Computed values

crystal, space group, case, measured, theory, mean atomic volume [Å3/atom]
ordered YAl0.5Ga0.5N2, "P3m1, trigonal", superlattice with 2/2 periodicity, -, PET-MAD-S 1.6 (machine-learned potential), 15
Au3CuSn2Sb2, "P2/m, monoclinic", superlattice with 1/1 periodicity, -, DFT (r2SCAN), 22
Zn3SSe2, "I-4m2, tetragonal", -, -, PET-OMat-S (machine-learned potential), 22
Hf2S2TeSe, P3m1, 2 + 2 superlattice, -, PBE+D3(BJ), 24
Th2Sn3Bi3, R-3m, 2 + 2 superlattice, -, PET-OMat-S (machine-learned potential), 29
AlGaCO, P3m1, 3 + 3 superlattice, -, DFT (PBEsol), 12
Cs2IBr, Pmma, 4 + 4 superlattice, -, DFT (PBEsol), 42
alpha-FeSO4, "Cmcm, orthorhombic", -, "FeSO4 (Pnma): volume 11.81 Å³/atom (293 K, diffraction)", MACE-MPA-0 (machine-learned potential), 12
CuAu-ordered Ga2SbAs, P-4m2, 1 + 1 superlattice, -, DFT (r2SCAN), 26
LaBiTe2F2, "P3m1, trigonal", superlattice with 1/1 periodicity, -, DFT (r2SCAN), 28
ordered LiBr0.5Cl0.5, "R-3m, rhombohedral", superlattice with 1/1 periodicity, -, WC, 18
LT-TiPtGe, -, -, -, DFT (PBE), 18
ordered Cd0.5Zn0.5S, "P3m1, trigonal", -, -, PBE+D3(BJ), 22
BaSrZrSnO6, "P4/mmm, tetragonal", superlattice with 2/2 periodicity, -, rigid-ion Morse (force field), 14
TiAu, P-3m1, 4 + 4 superlattice, TiAu (Pm-3m): volume 17.23 Å³/atom (diffraction), DFT (PBE), 18
ZrSSe, P3m1, -, -, PET-MAD-S 1.6+D3(BJ) (machine-learned potential), 24
MoWS2Te2, P3m1, 1 + 1 superlattice, -, PBE+D3(BJ), 20
Ga3PAsSb, "Cm, monoclinic", -, -, DFT (PBEsol), 24
ZnCdTe2, P3m1, 1 + 1 superlattice, -, DFT (PBE), 33
ordered Cd0.25Hg0.25Zn0.5S0.5Se0.5, "P3m1, trigonal", superlattice with 1/1 periodicity, -, Stillinger-Weber (force field), 24
PdAs2, "C2/c, monoclinic", -, PdAs2 (Pa-3): volume 17.87 Å³/atom (diffraction), MACE-MPA-0 (machine-learned potential), 20
Y3SiGeF, "Pmm2, orthorhombic", superlattice with 1/1 periodicity, -, DFT (PBE), 24
YGaSc4N6, "P2/c, monoclinic", superlattice with 2/2 periodicity, -, MACE-MPA-0 (machine-learned potential), 12
Al2AsP, Pmmn, 2 + 2 superlattice, -, DFT (PBE), 17
PbSnTeSe, "P4/mmm, tetragonal", -, -, DFT (r2SCAN), 31
Mg6SSe5, "Cm, monoclinic", -, -, DFT (r2SCAN), 26
ThSiTe, "I4/mmm, tetragonal", -, -, SevenNet-0 (machine-learned potential), 27
MnNiSi, P63/mmc, -, -, DFT (PBEsol), 11
ZnCdC2O6, R-3, 1 + 1 superlattice, -, SevenNet-l3i5+D3(BJ) (machine-learned potential), 11
Pd2Cu2InSnBi2, "P3m1, trigonal", superlattice with 2/2 periodicity, -, DFT (r2SCAN), 21
ordered Hf0.25Ti0.25Zr0.5N, "Pmm2, orthorhombic", superlattice with 1/1 periodicity, -, DFT (PBEsol), 11
Cd4Zn2Se3S3, "Pm, monoclinic", superlattice with 1/1 periodicity, -, PET-OMAD-S (machine-learned potential), 24